Ba2IrO6Zn (No. 225), at a pressure of 12 GPa by r²SCAN (remark: not the ground state) -> net moment 0.30 μB/atom
VFeF6 (R-3), +2% biaxial strain in the (0001) plane by HSE06 -> net moment 0.38 μB/atom
CCr (No. 225), +1.6% biaxial strain parallel to (110) by r²SCAN -> net moment 0.94 μB/atom
MnGe (P6/mmm) by HSE06 -> net moment 1.92 μB/atom; vs measured: MnGe (cubic B20 (FeSi type), P213): saturation moment per atom = 1 μB (ceramic, high-field magnetisation)